In experiments on Mg0.5Zn0.5O (alloy), the band gap is 4.5 eV (film, metastable solid solution).
Q: What does PBE0@PBE give for MgZnO2 (Pmn21)?
A: The calculated bandgap is 4.29 eV.

Q: What does GGA-PBEsol give for HfZr2Ti2N5 (R-3m)?
A: The unit cell dimension a is 3.119 Å, the lattice constant c is 38.20 Å, the mass per unit volume is 8.154 g/cc, the average nearest-neighbor distance ⟨d_NN⟩ is 2.185 Å, the minimum first-shell distance around N is 2.141 Å and the maximum first-shell bond length around nitrogen is 2.278 Å.

Q: What does r²SCAN+rVV10 give for Sc2Se3 (R-3m)?
A: The frequency of the lowest Γ-point optical mode (negative values denote imaginary frequencies) is 68.20 1/cm.

Experimentally, unstrained PbTe (rocksalt, Fm-3m) has a smallest direct gap of 0.32 eV (300 K, direct).
Task: estimate the revPBE result for rock-salt PbTe (Fm-3m) (-2% uniaxial strain along [001]).
Answer: calculated lowest direct bandgap 0.825 eV

Task: estimate the GGA-PBEsol result for ScGaN2 (Fd-3m).
Answer: energy relative to the ordered P4/mmm structure -52.00 meV per atom

Q: What does HSE06@PBE give for RbAg3BrICl2 (P4/mmm)?
A: The calculated bandgap is 1.67 eV.

When LiInS2 (Pna21) is measured, the highest zone-centre phonon is 400.4 cm⁻¹ (single crystal, polarized infrared reflectivity fit).
Q: What does r²SCAN+D3(BJ) give for LiInS2 (P3m1) (remark: without LO-TO splitting)?
A: The maximum zone-center phonon frequency (no LO-TO splitting) is 425 1/cm.

Q: What does GGA-PBE give for Pr11Ni4In9 (Cmmm)?
A: The cell volume per atom is 26.5 Å3/atom.

Q: What does GGA-PBE give for K2AgCoF6 (Fm-3m)?
A: The calculated bandgap is 0.00 eV.

Task: estimate the GW (G0W0@PBE) result for Cu2InGaO4 (P-3m1).
Answer: calculated bandgap 1.63 eV

As measured, unstrained ZrTiO4 (alloy, Pbcn) has a highest zone-centre phonon of 799 cm⁻¹ (Raman spectroscopy).
Q: What does GGA-PBE give for ZrTiO4 (I-4m2) (biaxially strained by +0.8% in the (001) plane) (remark: without LO-TO splitting)?
A: The maximum zone-center phonon frequency (no LO-TO splitting) is 618 1/cm.

Experimentally, unstrained KI (Fm-3m) has an electronic permittivity of 2.6 (square of refractive index) and a refractive index of 1.62 (at 10600 nm).
Task: estimate the GGA-PBEsol result for B1 KI (-1.5% axial strain in the [110] direction).
Answer: frequency of the lowest Γ-point optical mode (negative values denote imaginary frequencies) 98.37 1/cm, orientationally averaged electronic relative permittivity ε_r,∞ 2.957 and long-wavelength refractive index n_∞ averaged over polarisation directions 1.720

Task: estimate the GGA-PBE result for RhCo3 (P-6m2).
Answer: N(E) within ~0.2 eV of E_F 1.022 states/eV per atom, avg. Fermi velocity v_F 3.185 10⁵ m/s, spin polarization near the Fermi level -42.69 %, largest single-site spin moment (m_max) 1.824 Bohr magnetons and total energy with respect to the Cmmm structure -7.01 meV per atom

Experiment gives unstrained Ru2P (Pnma) a volume of 13.09 Å³/atom (diffraction).
Task: estimate the SevenNet-l3i5 (machine-learned potential) result for Ru2P (Pnma) (-1% biaxial strain in the (001) plane).
Answer: cell volume per atom 13.5 Å3/atom

Experiment gives Au (Fm-3m) a bulk modulus of 173.2 GPa (fcc, 293 K).
Q: What does LAK give for fcc Au?
A: The B_0 is 101 GPa.

Q: What does GGA-PBE give for Sc3Nb3Bi2 (Amm2) (at 2 GPa)?
A: The N(E) within ~0.2 eV of E_F is 0.904 states/eV per atom.

Q: What does GGA-PBE give for NbVC (P3m1)?
A: The N(E) within ~0.2 eV of E_F is 0.561 states/eV per atom and the avg. Fermi velocity v_F is 2.238 10⁵ m/s.

Q: What does PET-OMAD-S (machine-learned potential) give for W2MoGeSi5 (Cm)?
A: The B_0 is 206 GPa.

Q: What does HSE06@PBE give for SiCO4 (Cmmm) (at 20 GPa)?
A: The calculated lowest direct bandgap is 4.166 eV.

In the lab, unstrained VS2 (P-3m1) shows a highest zone-centre phonon of 390 cm⁻¹ (powder, 5 K, far-infrared absorption in a CsI pellet).
Task: estimate the LDA result for VS2 (P-3m1) (biaxially strained by +2.4% in the (0001) plane) (remark: without LO-TO splitting).
Answer: maximum zone-center phonon frequency (no LO-TO splitting) 424 1/cm

Task: estimate the rigid-ion Morse (force field) result for MgZn2O3 (P3m1) (biaxially strained by +1.5% in the (10-10) plane).
Answer: total energy per atom referenced to zero strain 2.396 meV per atom and average in-plane normal stress (+ tensile, − compressive) 2.192 GPa

Task: estimate the GGA-PBEsol result for Ce3ZrO8 (C2/c) (biaxially strained by +3.6% in the (010) plane) (remark: doubtful).
Answer: average electron effective mass 8.82 m_e

Task: estimate the GGA-PBE result for Ge5Si3 (P3m1).
Answer: calculated bandgap 0.31 eV

Q: What does r²SCAN give for KNa2Cl3 (Immm)?
A: The calculated bandgap is 5.75 eV.